DFT results

At the r2SCAN level, a neutral Ag vacancy in Li₂CaAg₂As₂ (R3̄m) (calculated in a cell of 28 atoms) shows a density of states within about 0.4 eV of the Fermi level of 0.130 states/eV per atom.

According to PBE0, a neutral Sb vacancy (site 1 of 2) in Al₈PAs₅Sb₂ (Cm) (calculated in a cell of 48 atoms) (remark: doubtful: the run may have ended in a false, metastable or unconverged electronic or spin state) has a computed gap between filled and empty levels of 0.000 eV, a net spin moment of the cell of 0.500 μB and a largest spin moment on one atom of 0.076 μB.

According to HISS, Ta₈Nb₂C₅ (P1̄) has a density of states within about 0.4 eV of the Fermi level of 0.212 states/eV per atom.

According to rVV10, HfPt₄S₄Se₆ (C2/m) has a formation energy of -0.62 eV/atom.

At the WC level, a neutral interstitial H atom in BaAu₂GaAl (I4̄m2) (calculated in a cell of 25 atoms) shows a density of states within about 0.4 eV of the Fermi level of 0.481 states/eV per atom.

According to AM05+U, LiYMo₃O₈ (P3m1) has a computed widest gap near the Fermi level of 1.953 eV and a computed gap between filled and empty levels of 1.953 eV.

According to r2SCAN+D3(BJ), a nanosheet of In₃Ga₅Se₄S₄ (Pm) (2-layer) (remark: doubtful) has an electron affinity of 4.02 eV.

According to r2SCAN+rVV10, Mn4InCo7Si4 (Amm2) (middle pair) (remark: doubtful) has an interaction energy of the pair (negative for attraction) of -0.418 eV.

At the PBEsol level, Mg₅Pd (P4/mmm) shows a formation energy of -0.24 eV/atom.

According to r2SCAN, the (110) surface of Ti3ZnAl (Cmcm) (7.6 Å film) has a surface energy of 2.05 J/m2.

According to r2SCAN, SrIr₂GaSn (P4/nmm) has a density of states within about 0.4 eV of the Fermi level of 0.409 states/eV per atom.

According to PBEsol, the (100) AgHg₂AlS₄ surface (I4̄2m) (5.8 Å slab) has an ionization energy of 6.31 eV.

According to PBEsol, Pt₄Ni₃Pd₃Cu₂ (I4/mmm) has a formation energy of -0.02 eV/atom.

According to PBEsol, the (001) TaNiB surface (Cmcm) (7.6 Å slab) has a surface energy of 3.45 J/m2.

According to r2SCAN, HfCo₄Ge₆ (I4̄2m) has a density of states within about 0.4 eV of the Fermi level of 0.483 states/eV per atom.

According to HSE06, Hf₂Ti₂N₃ (P1̄) has a density of states within about 0.4 eV of the Fermi level of 0.333 states/eV per atom.

According to PBEsol, the (101̄0) Sc₂GeN surface (P6₃/mmc) (13.9 Å slab) (remark: doubtful: the cell's symmetry or starting geometry may have kept it from a lower structure) has a surface energy of 2.01 J/m2.

According to PBEsol, Sb replacing Se (4-fold site) in Np₂Se₅ (P4₂/nmc) (x_Sb = 5%) has a density of states within about 0.4 eV of the Fermi level of 1.849 states/eV per atom, a spin polarisation near the Fermi level of 85.60 %, a net spin moment of the cell of 25.07 μB and a largest spin moment on one atom of 3.260 μB.

At the HSE06 level, the (100) LaFeSn₃ surface (I4mm) (9.3 Å slab) shows a density of states within about 0.2 eV of the Fermi level of 0.335 states/eV per atom, a spin polarisation near the Fermi level of -14.41 % and a largest spin moment on one atom of 2.930 μB.

At the SCAN level, Fe3Ge (Pm-3m) shows a density of states within about 0.4 eV of the Fermi level of 0.482 states/eV per atom, a spin polarisation near the Fermi level of -1.47 % and a largest spin moment on one atom of 2.636 μB. In the lab, it shows an ordered moment of 2.2 μB (for Fe, magnetization and Mossbauer spectroscopy).

According to GW (G₀W₀@r2SCAN), β-hafnium molybdate (C2/c) has a computed band gap of 4.73 eV.

At the HSE06 level, TaPO₅ (P4/nmm) shows a computed band gap of 5.43 eV.

At the r2SCAN level, the (100) Ca₃Ag₂F₈ surface (P2/m) (20.0 Å slab) shows a computed smallest direct gap of 2.507 eV.

According to GAM, the (110) surface of MgCd2Te3 (Cmc21) (9.0 Å film) has an ionization energy of 5.46 eV.